{"compound": "V3LiO8", "space_group": "P2_1/m, #11", "method": "B3LYP", "remark": "the highest of several in any direction", "LO phonon at Γ [cm⁻¹]": 1090}
{"compound": "CaB6", "space_group": "Pm-3m, #221", "experimental value": "formation enthalpy -28.6 kcal/mol (298 K)", "method": "HSE06+D3", "formation energy [eV per atom]": -0.45}
{"compound": "ScGdS3", "space_group": "Pnma, #62", "experimental value": "volume 21.24 Å³/atom (diffraction)", "method": "r2SCAN0", "volume [Å³ per atom]": 21.5}
{"compound": "ScNi", "space_group": "Pm-3m", "experimental value": "volume 15.94 Å³/atom (diffraction)", "method": "r2SCAN", "volume [Å³ per atom]": 15.6}
{"compound": "matlockite-type PbBrF", "experimental value": "a = 4.18, c = 7.59 Å", "method": "BLYP", "remark": "it relaxed far from the starting structure", "lattice constant a [Å]": 4.179, "lattice constant c [Å]": 14.027}
{"compound": "β-Ga2O3", "space_group": "C2/m, #12", "system": "structure relaxed at the r²SCAN level", "experimental value": "smallest direct gap 4.9 eV (β, ARPES)", "method": "QSGW", "computed least direct gap [eV]": 6.37}
{"compound": "matlockite-type BaClF", "space_group": "P4/nmm, #129", "experimental value": "C33 65.6 GPa (sound velocities), C44 20.4 GPa (sound velocities), C66 23.8 GPa (sound velocities)", "method": "revPBE+D3", "elastic constant C33 [GPa]": 62.5, "elastic constant C44 [GPa]": 18.0, "elastic constant C66 [GPa]": 22.0}
{"compound": "Mn5Si3-type Ti5Si3", "experimental value": "shear modulus 96 GPa (single crystal, Hill average of elastic constants measured by resonance), Young's modulus 234 GPa (single crystal, Hill average of elastic constants measured by resonance), Poisson's ratio 0.22 (hexagonal D88 (Mn5Si3 type), single crystal, derived from measured single-crystal elastic constants), C11 285 GPa (hexagonal Ti5Si3, 298 K), C12 106 GPa (single crystal, rectangular parallelepiped resonance), C13 53.4 GPa (single crystal, rectangular parallelepiped resonance)", "method": "MS2", "isotropic shear modulus [GPa]": 104, "isotropic Young's modulus [GPa]": 255, "isotropic Poisson's ratio": 0.218, "elastic constant C11 [GPa]": 306, "elastic constant C12 [GPa]": 116, "elastic constant C13 [GPa]": 54.6}